As measured, BrIn (Cmcm) has a volume of 32.67 Å³/atom (diffraction). BrIn (Cmcm) was studied in B3LYP (remark: it relaxed far from the starting structure), where its volume equals 64 Å³ per atom.
potassium red bronze (KMo<sub>3</sub>O<sub>9</sub>) was studied in HSEsol, where its lattice constant a equals 14.767 Å, its lattice constant b equals 7.607 Å, its lattice constant c equals 6.328 Å and its cell angle β equals 92.52 degrees.
Within r2SCAN+rVV10, corrected for spin-orbit coupling, BaSn<sub>5</sub> (P6/mmm) is found to have a formation energy of -0.3 eV per atom.
Within r2SCANh, ClNa<sub>3</sub>O<sub>4</sub>W (P4/nmm) (structure from r2SCAN relaxation) is found to have a calculated least direct gap of 6.14 eV.
Experimentally, F2Sr (Fm-3m) has a bulk modulus of 70 GPa (cubic, 293 K, polycrystal average from single-crystal data). Within LDA, cubic F<sub>2</sub>Sr is found to have a bulk modulus of 85 GPa.
Experimentally, BLiO2 (P21/c) has a formation enthalpy of -246 kcal/mol, or -2.667 eV/atom (polycrystal, 298 K, solution calorimetry). BLiO<sub>2</sub> (P2<sub>1</sub>/c) was studied in r2SCAN+D4, where its formation energy equals -2.6 eV per atom.
As measured, Mn4Nb2O9 (P-3c1) has a = 5.326, c = 14.307 Å (synchrotron powder X-ray diffraction). Mn<sub>4</sub>Nb<sub>2</sub>O<sub>9</sub> (P-3c1) was studied in HSE06, where its lattice constant a equals 5.308 Å and its lattice constant c equals 14.313 Å.
In experiments on O4WZn (P2/c), the volume is 11.07 Å³/atom (293 K, diffraction). O<sub>4</sub>WZn (P2/c) was studied in BEEF-vdW, where its volume equals 12 Å³ per atom.
CoB (Pnma) was studied in rev-vdW-DF2, where its spin moment of Co equals 0.00 μB.
Bi<sub>3</sub>CsSe<sub>5</sub> (Pnma) was studied in PBE, where its formation energy equals -0.6 eV per atom.
O<sub>21</sub>Pb<sub>4</sub>Se<sub>6</sub>V<sub>2</sub> (Fdd2) was studied in r2SCAN+rVV10, corrected for spin-orbit coupling, where its formation energy equals -1.4 eV per atom.
Experiment gives B4La (P4/mbm) a = 7.324, c = 4.181 Å (UB4 type, powder, 298 K, X-ray diffraction). B<sub>4</sub>La (P4/mbm) was studied in HSE06, where its lattice constant a equals 7.294 Å and its lattice constant c equals 4.163 Å.
Measurements on O6RbScSe2 (P63mc) find an optical gap of 4.9 eV (298 K, UV-vis diffuse reflectance). O<sub>6</sub>RbScSe<sub>2</sub> (P6<sub>3</sub>mc) was studied in HSEsol, where its calculated least direct gap equals 6.01 eV.
Experimentally, Al3O12Sc2Y3 (Ia-3d) has a = 12.324 Å. Al<sub>3</sub>O<sub>12</sub>Sc<sub>2</sub>Y<sub>3</sub> garnet was studied in LDA, where its lattice constant a equals 12.173 Å.
When Ge3Ru2 (P-4c2) is measured, the band gap is 0.34 eV (high-temperature, thermal gap). Within HSEsol, high-temperature Ge<sub>3</sub>Ru<sub>2</sub> is found to have a calculated least direct gap of 0.76 eV.
In the lab, CdO (Fm-3m) shows a highest zone-centre phonon of 262 cm⁻¹ (rocksalt, infrared measurements). CdO (Fm-3m) was studied in vdW-DF3-opt2 (remark: without LO-TO splitting), where its highest zone-center phonon frequency equals 253 cm⁻¹.
When Co2FeGe (Fm-3m) is measured, the saturation moment per atom is 1.385 μB (full-Heusler). Heusler Co<sub>2</sub>FeGe was studied in r2SCAN+D4, where its net magnetic moment equals 1.5 μB per atom.
In experiments on Ni3S4 (Fd-3m), the volume is 15.10 Å³/atom (diffraction). Within HSEsol, spinel Ni<sub>3</sub>S<sub>4</sub> is found to have a volume of 15 Å³ per atom.
Experiment gives Cs2CuNbSe4 (Fddd) a = 5.804, b = 14.486, c = 25.418 Å (293 K, X-ray diffraction, on the paper's own axes). Cs<sub>2</sub>CuNbSe<sub>4</sub> (Fddd) was studied in LAK, where its lattice constant a equals 5.877 Å, its lattice constant b equals 14.841 Å and its lattice constant c equals 25.747 Å.
Within r2SCAN+rVV10, Au<sub>2</sub>Nb (P6/mmm) is found to have a cohesive energy of 4.98 eV per atom.
Experimentally, Cl2Pb (Pnma) has a formation enthalpy of -1.242 eV/atom (Cl2Pb structure). orthorhombic Cl<sub>2</sub>Pb was studied in LAK, where its formation energy equals -1.6 eV per atom.
When CeCoIn5 (P4/mmm) is measured, the volume is 22.80 Å³/atom (diffraction). Within PBEsol, CeCoIn5 (P4/mmm) is found to have a volume of 22 Å³ per atom.
In experiments on Al2Mn3O12Si3 (Ia-3d), the formation enthalpy is -5686.9 kJ/mol (spessartine, 298 K). Within r2SCAN0, spessartine (Al<sub>2</sub>Mn<sub>3</sub>O<sub>12</sub>Si<sub>3</sub>) is found to have a formation energy of -2.9 eV per atom.
Within BEEF-vdW, Ba3Gd2P4S16 (Pbcn) is found to have a formation energy of -1.2 eV per atom.